Calculated properties

Within r2SCAN meta-GGA, MoCoB in Pnma is found to have an atomic volume of 10.1 Å^3/atom. Experimentally, it has a volume of 10.26 Å³/atom (diffraction).
Within r2SCAN meta-GGA, trigonal Ca₂VO₃ in P3̄m1 is found to have an atomic volume of 12.2 Å^3/atom.